Calculated properties

With DFT (PBE), we obtain for Pb3ZrSn2O9 in Amm2 an average electron effective mass of 0.45 m₀.
Calculations on Cd$_{2}$SSe in P3m1 (+1.5% uniaxial strain along [0001], other dimensions held) with DFT (PBEsol) yield a lowest zone-centre optic mode frequency (negative when imaginary) of 38.91 cm⁻¹.
With DFT (PBEsol), we obtain for Ag$_{2}$Cu$_{7}$Sn$_{2}$Bi in P3m1 (remark: doubtful: it includes the strain energy of another functional's geometry) an enthalpy of formation of 0.12 eV per atom.
With MACE-MPA-0 (machine-learned potential), we obtain for Ga2AlSb3 in I-4m2 (-2% biaxial strain in the (001) plane) a lowest zone-centre optic mode frequency (negative when imaginary) of 54.93 cm⁻¹.
Calculations on PtCuAl in P3m1 with EAM (force field) (remark: doubtful: it relaxed to a cell whose proportions differ from the given one's by over 8%) yield a lowest zone-centre optic mode frequency (negative when imaginary) of 79.62 cm⁻¹.
Calculations on MgPbSe$_{2}$ in P3m1 with PET-OMat-S (machine-learned potential) yield an atomic volume of 33.1 Å³ per atom.
Calculations on B1 LaN with SevenNet-l3i5 (machine-learned potential) yield a B$_{0}$ of 127 GPa. When it is measured, the bulk modulus is 135 GPa (rocksalt (B1), powder, 300 K, high-pressure XRD).
With SevenNet-l3i5 (machine-learned potential), we obtain for Ba$_{2}$RuNbO$_{6}$ in Fm$\bar{3}$m a polycrystalline shear modulus in the Voigt-Reuss-Hill approximation of 71.47 GPa, an isotropic Young's modulus in the Voigt–Reuss–Hill (VRH) scheme of 187.4 GPa, a Poisson's ratio (Voigt–Reuss–Hill average) of 0.311, a longitudinal acoustic velocity (polycrystalline average) of 6.218 km s⁻¹, a polycrystalline transverse sound velocity of 3.255 km s⁻¹ and a Debye temperature Θ$_{D}$ from the average sound velocity of 450.8 K.
With HSE06@PBE, we obtain for MoSeS in P-6m2 a calculated lowest direct bandgap of 2.040 eV.
Calculations on Zr$_{3}$Ge$_{3}$N$_{8}$ in R3 with DFT (PBE) (remark: without LO-TO splitting) yield a top zone-centre optical mode of 786 cm⁻¹.
With PBE+D3, we obtain for Mg$_{2}$Cd$_{3}$Sn$_{3}$O$_{8}$ in C2 a m$_{h}$* (harmonic average over directions) of 0.838 m₀.
Calculations on LiCu$_{3}$Mn$_{2}$F$_{12}$ in Cmmm with PBE+U yield a magnetic moment of 0.33 μB per atom.